When Ta2NbWRu4 (P4mm) (pressure: 8 GPa) is calculated with rSCAN, the calculated E$_{gap}$ is 0.00 eV.

We ran PET-OMat-S (machine-learned potential) on Ti$_{3}$Pd$_{3}$GeSi$_{2}$ (P$\bar{6}$2m) and found that its isotropic shear modulus μ (Hill approximation) is 60.43 GPa, its Young's modulus (Voigt–Reuss–Hill average) is 160.4 GPa, its elastic stiffness coefficient c$_{11}$ is 225.8 GPa, its elastic stiffness coefficient c$_{12}$ is 112.0 GPa, its elastic stiffness coefficient c$_{13}$ is 130.6 GPa and its elastic stiffness coefficient c$_{33}$ is 195.7 GPa.

We ran PBE on BaPbTi$_{2}$O$_{6}$ (Pmm2) (lattice fixed to that of SrPbTi$_{2}$O$_{6}$) and found that its ε$_{s}$ is 31.0.

When Nb$_{4}$AsP$_{3}$ (Pmm2) (+2% (001) biaxial strain) is calculated with PET-OMat-S (machine-learned potential), the mean atomic volume is 17.0 Å^3/atom.

We ran PET-OMAD-S (machine-learned potential) on AgCu (P3m1) (-2.25% (11$\bar{2}$0) biaxial strain) and found that its strain energy is 6.989 meV per atom and its mean in-plane normal stress in the tension-positive convention is -3.258 GPa.

We ran GFN1-xTB (tight binding) on In$_{2}$PAs (R3m) (-1.5% (0001) biaxial strain) and found that its strain energy is 3.826 meV per atom and its mean in-plane normal stress in the tension-positive convention is -1.513 GPa.

When Hf$_{2}$V$_{2}$GeSi (P4mm) is calculated with PBE, the density of states within about 0.2 eV of the Fermi energy is 0.442 states/eV per atom.

When V$_{2}$O$_{2}$Se (I4$_{1}$md) (under 3 GPa) is calculated with PBEsol, the magnetic moment per atom is 0.29 Bohr magnetons per atom.

When TeMoO$_{6}$ (P4/mbm) is calculated with PBEsol, the mean atomic volume is 13.0 Å^3/atom.

When Zn$_{2}$SiGeN$_{4}$ (Pc) is calculated with PBEsol, the reciprocal of the direction-averaged inverse hole effective mass is 1.060 m_e.

We ran PBE on TiSiC$_{2}$ (P3m1) (ε_[0001] = +1%, uniaxial) (remark: without LO-TO splitting) and found that its highest optical phonon frequency at Γ is 711 cm-1.

When GeC$_{5}$ (P3m1) (+2.4% equibiaxial strain in (0001), other strain components zero) is calculated with GW (G₀W₀@PBE), the calculated lowest direct bandgap is 3.507 eV.

We ran r2SCAN on B2 YZn (Pm$\bar{3}$m) (under 6 GPa) and found that its density of states within about 0.2 eV of the Fermi energy is 0.938 states/eV per atom and its mean Fermi velocity ⟨v$_{F}$⟩ is 3.550 10⁵ m/s.

We ran PBE on CaCdZnS$_{3}$ (P3m1) (+1% (0001) biaxial strain) and found that its strain energy is 1.084 meV per atom and its mean in-plane normal stress in the tension-positive convention is 0.790 GPa.

When Cd$_{7}$SnS$_{4}$Se$_{4}$ (Cmmm) is calculated with PBE (remark: doubtful: it includes the strain energy of another functional's geometry), the formation enthalpy is -0.45 eV per atom.

We ran PBEsol+D3(BJ) on SiC (carborundum) (P6$_{3}$/mmc) and found that its mean atomic volume is 8.2 Å^3/atom. Measurements on SiC (R3m) find a volume of 10.33 Å³/atom (diffraction).

When MnPtAs (F$\bar{4}$3m) (ferromagnetic (111) sheets with alternating magnetization) is calculated with PBEsol, the density of states within about 0.4 eV of the Fermi energy is 0.538 states/eV per atom, the max. atomic spin moment m$_{s}$ is 3.766 Bohr magnetons and the energy difference ΔE with respect to the ferromagnetically initialised state is 147.2 meV per Mn atom.

When zinc-blende gallium(III) antimonide (F$\bar{4}$3m) is calculated with PBE+D3(BJ), the isotropic shear modulus μ (Hill approximation) is 30.40 GPa, the Young's modulus (Voigt–Reuss–Hill average) is 76.07 GPa, the elastic stiffness coefficient c$_{11}$ is 79.13 GPa, the elastic stiffness coefficient c$_{12}$ is 36.86 GPa, the elastic stiffness coefficient c$_{44}$ is 38.79 GPa and the isotropic Poisson ratio (VRH) is 0.251. In the lab, GaSb (F-43m) shows a shear modulus of 34.2 GPa (isotropic average of measured elastic constants), a Young's modulus of 76 GPa (cubic, 298 K), a C11 of 88.39 GPa (single crystal, 298 K), a C12 of 41.43 GPa (zinc blende), a C44 of 43.3 GPa (single crystal, 298 K, adiabatic) and a Poisson's ratio of 0.3 (sphalerite).

When ScAlN$_{2}$ (Pna2$_{1}$) (-0.75% (100) biaxial strain) is calculated with PBEsol (remark: doubtful), the reciprocal of the direction-averaged inverse hole effective mass is 0.762 m_e.

We ran rSCAN on Zr$_{4}$WC$_{5}$ (R$\bar{3}$m) and found that its density of states within about 0.2 eV of the Fermi energy is 0.209 states/eV per atom.

When Cu3Au-type Pt$_{3}$Mn is calculated with PBE, the mean atomic volume is 15.1 Å^3/atom. Measurements on it find a volume of 14.83 Å³/atom (diffraction).

We ran spline MEAM (force field) on 2H-elemental silicon (-0.5% (10$\bar{1}$0) biaxial strain) and found that its lowest Γ-point phonon frequency excluding acoustic modes (imaginary reported as negative) is 148.4 cm-1.

When Co$_{2}$Ni$_{3}$Si$_{10}$ (R$\bar{3}$m) (+0.8% (0001) biaxial strain) is calculated with PBEsol, the (0001) out-of-plane strain is -0.531 %.

We ran MACE-MPA-0 (machine-learned potential) on ScInSi2O7 (C2) and found that its lowest Γ-point phonon frequency excluding acoustic modes (imaginary reported as negative) is 124.2 cm-1.

When AlTaCo$_{6}$ (P4/mmm) is calculated with LDA, the mean atomic volume is 10.8 Å^3/atom.

We ran PBEsol on LuMg3 (Pm-3m) and found that its calculated E$_{gap}$ is 0.00 eV.

When TaOSe (Pmn2$_{1}$) is calculated with PBEsol, the a is 3.169 Å, the cell length b is 5.833 Å, the c-axis length is 5.374 Å, the density is 9.224 g cm⁻³ and the nearest-neighbor distance averaged over all atoms is 2.129 Å.

We ran PET-OMAD-S (machine-learned potential) on Cd3SSe2 (R3) (+1% biaxial strain in the (0001) plane) and found that its strain energy is 1.441 meV per atom and its mean in-plane normal stress in the tension-positive convention is 0.838 GPa.

When Al$_{6}$P$_{3}$AsSb$_{2}$ (Pm) is calculated with revPBE, the calculated E$_{gap}$ is 0.75 eV.

We ran PBE on In$_{2}$Ga$_{2}$NAs$_{3}$ (Pm) (-0.5% (100) biaxial strain) and found that its strain energy is 0.471 meV per atom and its mean in-plane normal stress in the tension-positive convention is -0.664 GPa.

We ran LDA on AuO$_{2}$ (gold dioxide) (Fm$\bar{3}$m) and found that its density of states within about 0.2 eV of the Fermi energy is 0.805 states/eV per atom, its mean Fermi velocity ⟨v$_{F}$⟩ is 3.316 10⁵ m/s and its energy per atom referenced to the Cmcm structure is 138.6 meV per atom.

When HfVO4 (R-3m) is calculated with HSE03, the magnetic moment per atom is 0.17 Bohr magnetons per atom.